GFN1-xTB (tight binding) gives Al₄Ga₃P₃As₄ in R3m, no. 160 a volume of 22.2 Å³/atom. GGA-PBEsol predicts that Au₂Sb in Fm3̄m, no. 225 has a computed band gap of 0.00 eV. HSE06 gives ordered Cd₀.₆Hg₀.₄S in R3m, no. 160 (ε_[0001] = -2%, uniaxial) a lowest optical phonon at the zone centre (negative if imaginary) of 23.35 cm⁻¹. In experiments on unstrained SiC (27-layer polytype, R3m), the volume is 10.34 Å³/atom (diffraction). HSE06 gives 27R-carborundum (ε_[11̄00] = -3%, uniaxial) a volume of 10.1 Å³/atom. MVS gives NiMoTi₂ in Fm3̄m, no. 225 a computed band gap of 0.00 eV. GGA-PBEsol predicts that BiCaBa₃Te₂Br in Immm, no. 71 (remark: doubtful) has a mean electron mass of 0.35 m_e. r²SCAN gives Co₃CdO₄ in R3m, no. 160 (remark: not the ground state) a volume of 12.7 Å³/atom. Experiment gives MgGeN2 (Pna21) a band gap of 4.28 eV (film, optical transmittance). RS-DDH predicts that MgGeN₂ (magnesium germanium nitride) in I4̄2d, no. 122 (pressure: 6 GPa) has a computed band gap of 4.54 eV. LDA predicts that ordered CsVBr₂.₅Cl₀.₅ in Amm2, no. 38 (remark: not the ground state; doubtful: the gap is so narrow that the bands may be inverted) has a hole mass (harmonic mean over directions) of 2.644 m_e. GFN1-xTB (tight binding) predicts that BAl₃P₂As₂ in Pmm2, no. 25 has a volume of 19.1 Å³/atom. LDA predicts that Ag2GaBO4 in I-4 has an energy of formation of -1.59 eV/atom. r²SCAN gives Li₂SrSiTe₄ in I4̄2m, no. 121 (remark: without LO-TO splitting) a top optical phonon of 356 cm-1. LDA predicts that CuPt₂W in P4/mmm, no. 123 has a volume of 13.9 Å³/atom. LDA predicts that Al4P2AsSb in Amm2 has a computed band gap of 0.38 eV. Experimentally, ZnAg2GeS4 (tetragonal, I-42m) has a band gap of 2.5 eV. DD-PBE0 gives ZnAg₂GeS₄ in Pc, no. 7 a computed smallest direct gap of 2.293 eV. PET-MAD-S 1.6 (machine-learned potential) predicts that InCuAuZr in F4̄3m, no. 216 has a lowest optical phonon at the zone centre (negative if imaginary) of 105.1 cm⁻¹. r²SCAN gives AlP (aluminium phosphide) in P4₂/mnm, no. 136 (ε_[001] = +1.5%, uniaxial) (remark: without LO-TO splitting) a top optical phonon of 461 cm-1. Experimentally, unstrained BaRuO3 (R-3m) has a volume of 13.78 Å³/atom (diffraction). r2SCAN+SOC predicts that 9R-barium ruthenium trioxide (ε_[0001] = -1.6%, uniaxial) has a volume of 13.6 Å³/atom. PET-OMAD-S (machine-learned potential) gives RuHfC in P6̄2m, no. 189 a volume of 12.2 Å³/atom. GGA-PBEsol predicts that CsBiS2 in R3m has a hole mass (harmonic mean over directions) of 1.397 m_e, a shear modulus (Hill average) of 20.80 GPa, a Young's modulus (Hill average) of 53.23 GPa, an elastic constant C11 of 65.36 GPa and an elastic constant C12 of 25.94 GPa. optB88-vdW predicts that Zn₇STe₆ in R3̄m, no. 166 (remark: doubtful: it includes the strain energy of another functional's geometry) has an energy of formation of -0.17 eV/atom. GGA-PBEsol predicts that Y2ZnIn in Amm2 has an energy of formation of -0.41 eV/atom. SevenNet-l3i5 (machine-learned potential) gives Cd₂MgS₂Te in P3m1, no. 156 an elastic constant C44 of 14.07 GPa, a Poisson's ratio (Hill average) of 0.346, a longitudinal speed of sound in a polycrystal of 3.884 km/s, a transverse speed of sound in a polycrystal of 1.885 km/s and an elastic Debye temperature of 206.8 K. GGA-PBEsol predicts that Hg₆CdSe₅Te₂ in R3m, no. 160 has an elastic constant C44 of 12.18 GPa, a Poisson's ratio (Hill average) of 0.366, a longitudinal speed of sound in a polycrystal of 2.946 km/s, a transverse speed of sound in a polycrystal of 1.354 km/s and an elastic Debye temperature of 145.6 K. r²SCAN gives AgGePSe in R3m (remark: without LO-TO splitting) a top optical phonon of 369 cm-1. HSE06 predicts that gamma-Ge3N4 in Fd-3m has a computed band gap of 3.48 eV. HSE06 gives Co₂MnGe in Fm3̄m, no. 225 (-4.5% (001) biaxial strain) a lowest optical phonon at the zone centre (negative if imaginary) of 211.8 cm⁻¹. MS1 gives GaCd₂AgTe₄ in I4̄2m, no. 121 (+0.5% (001) biaxial strain) a volume of 32.8 Å³/atom. rVV10 predicts that ordered SnS₁.₅Te₀.₅ in P3m1, no. 156 has a density of states within about 0.2 eV of the Fermi level of 0.283 states/eV per atom. HSE06 gives orthorhombic iron disulphide (pressure: 2 GPa) a computed smallest direct gap of 2.783 eV. r2SCAN+SOC gives ZrIr in Cmcm an energy of formation of -0.87 eV/atom. GGA-PBEsol gives cubic pyrochlore calcium pyrotantalate (ε_[111] = -4.5%, uniaxial) (remark: without LO-TO splitting) a top optical phonon of 959 cm-1.